## Nb1 O6 Sc1 Sr2 (space group P4/mmm)
PBEsol results
remark: doubtful
CBM effective mass: 0.42 m_0

## PbBi2Te4 (space group I-4m2)
PBE results
cell volume per atom: 37 Å3/atom

## rhombohedral BiFeO3, at 3 GPa
PET-OMat-S (machine-learned potential) results
cell volume per atom: 13 Å3/atom
expt.: BiFeO3 (R3c) at ambient pressure: volume 12.47 Å³/atom (295 K, diffraction)

## Eu1 Hf1 O2 S1 (space group P4/mmm), on the lattice of EuTiO2S
PBEsol results
remark: doubtful
near-Fermi-level density of states (DOS, window half-width ≈ 0.2 eV): 0.304 states/eV per atom
spin polarization P close to the Fermi level: 79.74 %

## O4 Ti1 W1 (space group Cmmm)
PET-MAD-S 1.6 (machine-learned potential) results
lowest Γ-point phonon frequency excluding acoustic modes (imaginary reported as negative): 109.0 1/cm

## Al4 Co1 Ni2 Rh1 (space group Imma)
PBEsol results
cell volume per atom: 12 Å3/atom

## C1 N5 Ta1 V5 (space group P3m1)
PET-OMAD-S (machine-learned potential) results
cell volume per atom: 9 Å3/atom

## CoNi3Si8 (space group Pmmm)
LDA results
cell volume per atom: 12 Å3/atom

## gamma-Ni
PBEsol results
near-Fermi-level density of states (DOS, window half-width ≈ 0.2 eV): 1.663 states/eV per atom
Fermi-surface average of v_F: 2.837 10⁵ m/s
spin polarization P close to the Fermi level: -79.29 %
arithmetic mean of the Voigt and Reuss shear moduli: 106.2 GPa
VRH-averaged elastic modulus E: 275.6 GPa
elastic tensor component C11: 315.7 GPa
expt.: shear modulus 76 GPa (fcc), Young's modulus 207 GPa (fcc, average), C11 247 GPa (fcc)

## K1 S2 Y1 (space group R-3m), +3% biaxial strain in the (0001) plane
PBE results
lattice parameter a: 4.174 Å
c lattice constant: 21.67 Å
theoretical density: 2.927 g/cm3
average nearest-neighbor distance: 2.916 Å
distance from sulfur to the closest atom in its first coordination shell: 2.805 Å
longest S bond length in the first coordination shell: 2.805 Å
expt.: unstrained K1 S2 Y1 (α-NaFeO2 type, R-3m): a = 4.022 Å (X-ray diffraction)

## Al1 As8 Ga7 (space group P-4m2)
GFN1-xTB (tight binding) results
lowest Γ-point phonon frequency excluding acoustic modes (imaginary reported as negative): 35.84 1/cm

## Ru1 Si1 (space group F-43m)
PBE results
calculated minimum vertical band gap: 0.420 eV
expt.: Ru1 Si1 (P213): band gap 0.31 eV (activated resistivity)

## Fe1 I2, two-dimensional crystal
RPBE results
near-Fermi-level density of states (DOS, window half-width ≈ 0.2 eV): 1.395 states/eV per atom
spin polarization P close to the Fermi level: -100 %
maximum spin magnetic moment on a single atom: 3.314 μB

## Al1 Ba2 O6 Ta1 (space group P4/mmm), +3.6% shear strain between [100] and [001]
PBE results
strain energy: 6.300 meV atom⁻¹
shear stress component: 4.263 GPa

## Ge1 O4 Sn1 (space group Cmmm), +2.25% shear strain between [010] and [001]
PBE results
strain energy: 1.237 meV atom⁻¹
shear stress component: 1.577 GPa

## H6 Li1 Pb1 Ti1 (space group I-4m2)
rSCAN results
total magnetic moment per atom: 0.1 Bohr magnetons per atom

## O2 Zr1 (space group P42/nmc), -1% biaxial strain in the (001) plane
HSE06@PBE results
calculated band gap: 6.1 eV
expt.: unstrained O2 Zr1 (tetragonal, P42/nmc): band gap 5.8 eV

## MgCuZn2O4 (space group Pm)
MACE-MPA-0 (machine-learned potential) results
arithmetic mean of the Voigt and Reuss shear moduli: 32.28 GPa
VRH-averaged elastic modulus E: 89.01 GPa
Poisson's ratio (Voigt–Reuss–Hill average): 0.379
polycrystalline P-wave velocity: 5.878 km s⁻¹
v_t (polycrystal): 2.596 km s⁻¹
θ_D^el: 378.4 K

## Mo1 S8 Ti3 (space group P-6m2), on the lattice of W3MoS8
vdW-DF-cx results
near-Fermi-level density of states (DOS, window half-width ≈ 0.4 eV): 0.274 states/eV per atom

## Co2 Si1 (space group P63/mmc), at 6 GPa
r²SCAN results
cell volume per atom: 10 Å3/atom
expt.: Co2 Si1 (Pnma) at ambient pressure: volume 10.89 Å³/atom (diffraction)

## MgSnO2 (space group P4/mmm)
PBEsol results
theoretical density: 5.435 g/cm3
average nearest-neighbor distance: 2.241 Å
lattice parameter a: 4.250 Å
c lattice constant: 2.960 Å
⟨d_NN⟩ (Sn site, 4-fold coordination): 2.125 Å

## Cu1 Li2 Ni1 O4 (space group Imma)
SevenNet-0 (machine-learned potential) results
ΔE (vs. I-4m2 phase): 15.40 meV atom⁻¹

## NbPI (space group P-6m2), at 1.5 GPa
rev-vdW-DF2 results
lattice parameter a: 3.498 Å
c lattice constant: 12.56 Å
theoretical density: 6.259 g/cm3
average nearest-neighbor distance: 2.674 Å
distance from iodine to the closest atom in its first coordination shell: 2.832 Å
longest I bond length in the first coordination shell: 2.832 Å

## TiSiO4 (space group P2), -3% biaxial strain in the (100) plane
PBEsol results
remark: doubtful
CBM effective mass: 7.73 m_0

## In1 P1 S2 Te2 (space group C2)
PBE+D3(BJ) results
remark: doubtful: the gap is so narrow that the bands may be inverted
hole eff. mass (directional harmonic avg.): 0.625 m_0

## TiNbN2 (space group P4/mmm), -1.6% uniaxial strain along [001]
PBEsol results
cell volume per atom: 10 Å3/atom

## Hf1 O4 Ti1 (space group Pc), -2.4% biaxial strain in the (001) plane, other dimensions held
HSE06 results
calculated band gap: 4.8 eV
expt.: Hf1 O4 Ti1 (orthorhombic, Pbcn): optical gap 3.42 eV (nanostructure, nanocrystalline sputtered film, allowed indirect transition, optical transmission)

## B1 P2 Sc1 (space group P-3m1), -1.5% uniaxial strain along [0001]
PBE+D3(BJ) results
near-Fermi-level density of states (DOS, window half-width ≈ 0.2 eV): 0.455 states/eV per atom
strain energy: 2.649 meV atom⁻¹
tension-positive uniaxial stress: -4.221 GPa

## Hf1 Lu1 (space group P-6m2)
LAK results
near-Fermi-level density of states (DOS, window half-width ≈ 0.2 eV): 1.098 states/eV per atom
Fermi-surface average of v_F: 3.057 10⁵ m/s

## Pt1 S4 Zr1 (space group P2/m)
PBE+D3(BJ) results
distance from sulfur to the closest atom in its first coordination shell: 2.423 Å
longest S bond length in the first coordination shell: 2.553 Å

## Ba1 Bi4 Ca1 Mn2 (space group P4mm), -1% biaxial strain in the (100) plane
SevenNet-l3i5 (machine-learned potential) results
remark: not the ground state
cell volume per atom: 30 Å3/atom

## ScSbSe3 (space group R3m)
PBE+D3(BJ) results
enthalpy of formation: -1.0 eV per atom